Calculated properties

According to Boltzmann equation in PET-MAD, on a structure that the potential relaxed and DFT didn't, orthorhombic Sn3InRbGe2 (space group Cmc21, no. 36) (temperature: 300) has a mean width of the phonons, as a share of their frequency, at 300 K by the Boltzmann equation in a learned potential of 1.07 %, a share of the lattice thermal conductivity that is tunnelling between modes at 300 K by the Boltzmann equation in a learned potential of 3.42 %, a share of the heat-carrying phonons' scattering that is by four-phonon collisions at 300 K by the Boltzmann equation in a learned potential of 8.3 % and a free path beyond which half of the heat is carried at 300 K by the Boltzmann equation in a learned potential of 40.2 nm.
At the r²SCAN+rVV10 level, tetragonal AlMg2SbN4 (space group I-4, no. 82) shows a net moment of 0.00 μB per atom.
At the a fit to the RPA's screening (on r²SCAN's bands) level, MgNb2O6 (space group Pbcn) shows an inverse range of the screening of 1.42 Å⁻¹.
According to HSE, La2ZnTiO6 (space group P21/c) has a volume of 12.3 Å³ per atom. Experimentally, it has a volume of 12.33 Å³/atom (diffraction).
At the HSE level, orthorhombic IrRe2B6 (space group Cmcm, no. 63) shows a calculated band gap of 0.00 eV.
At the r²SCAN level, triclinic Mo6ZrO20 (space group P-1, no. 2) shows a density of 4.19 g/cm³, an energy above competing phases of 25 meV/atom and a cohesive energy of 5.78 eV/atom.
At the r²SCAN level, tetragonal Mg2SeS (space group P-4m2, no. 115) shows a density of 2.71 g/cm³, an energy above competing phases of 26 meV/atom and a cohesive energy of 3.77 eV/atom.
At the r²SCAN+rVV10 level, a (100)-oriented orthorhombic lead metaniobate surface (space group Amm2, no. 38) shows a surface energy of 0.88 J/m².
At the the Boltzmann equation for a metal (r²SCAN, scaled by Ziman's formula, with PBEsol's spin-orbit correction) level, tetragonal TaScCN (space group P4/mmm, no. 123) (spin-orbit: if heavy) shows a phonon-limited resistivity at 77 K by Ziman's formula in r2SCAN, with any correction for spin-orbit coupling of 1.94 μΩ cm.
At the r²SCAN+rVV10 level, CsHgSb (space group C2/m) shows a volume of 44.8 Å³ per atom.
According to r²SCAN+U, tetragonal CmVO4 (space group I41/amd, no. 141) has a shear modulus of 45 GPa and a Young's modulus of 120 GPa.
According to Boltzmann equation in PET-MAD, on a structure that the potential relaxed and DFT didn't, trigonal Be2ZnN2 (space group P-3m1, no. 164) (temperature: 300) has a mean lattice thermal conductivity at 300 K by the Boltzmann equation in a learned potential of 10.81 W/(m K), a lattice thermal conductivity in its best direction at 300 K by the Boltzmann equation in a learned potential of 13.89 W/(m K), a lattice thermal conductivity in its worst direction at 300 K by the Boltzmann equation in a learned potential of 4.66 W/(m K), a ratio of the best direction's lattice thermal conductivity to the worst's at 300 K by the Boltzmann equation in a learned potential of 2.98, a mean lattice thermal conductivity with one isotope of each element at 300 K by the Boltzmann equation in a learned potential of 10.98 W/(m K) and a mean width of the phonons, as a share of their frequency, at 300 K by the Boltzmann equation in a learned potential of 2.17 %.
At the r²SCAN level, trigonal Zn2CdP2 (space group P-3m1, no. 164) shows a bulk modulus of 80 GPa.
At the r²SCAN level, a (107)-oriented tetragonal Ga2AuIr8Ta9Si7 surface (space group I-4m2, no. 119) (remark: may be polar) shows a surface energy of 2.40 J/m².
At the r²SCAN level, tetragonal Al2BeSiN4 (space group I-4, no. 82) shows a volume of 9.4 Å³ per atom.
At the r²SCAN, from the optical spectrum level, rhombohedral Nd3CaTe4 (space group R-3m, no. 166) shows a plasma energy of the free electrons of 3.15 eV.